First-principles data

Q: What does DFT-PBEsol give for lead zirconate (PbZrO₃) in Amm2?
A: The energy relative to the Pm-3m structure is -46.00 meV/atom.

Q: What does MS2 give for cubic ZrO2 in Fm-3m?
A: The volume is 11.0 Å³/atom.
Experiment gives ZrO2 (Fm-3m) a volume of 10.99 Å³/atom (diffraction).

Q: What does DFT-PBE give for PbZnCl₆ in R3̄ (remark: doubtful)?
A: The static dielectric constant is 24.2.

Task: estimate the PBE+D3(BJ) result for NiClI in R3m (remark: without LO-TO splitting).
Answer: highest zone-center phonon frequency 223 cm-1

Task: estimate the WC result for tellurium (Te) in Pm3̄m (remark: doubtful: it includes the strain energy of another functional's geometry).
Answer: energy relative to the P3121 structure 25.47 meV/atom

Q: What does DFT (LDA) give for Heusler Ni₂MnSi?
A: The spin polarisation near the Fermi level is -25.84 % and the largest spin moment on one atom is 3.163 μB.

Q: What does DFT-PBE give for sodium ferrite (NaFeO₂) in C2/m (-0.5% biaxial strain in the (100) plane)?
A: The net magnetic moment is 0.00 μB/atom.
Measurements on unstrained NaFeO2 (R-3m) find a saturation moment per atom of 1.25 μB (in a saturating field, pulsed-field magnetization to 25 T).

Q: What does DFT-PBEsol give for KIF₂ in R3̄m?
A: The volume is 23.4 Å³/atom.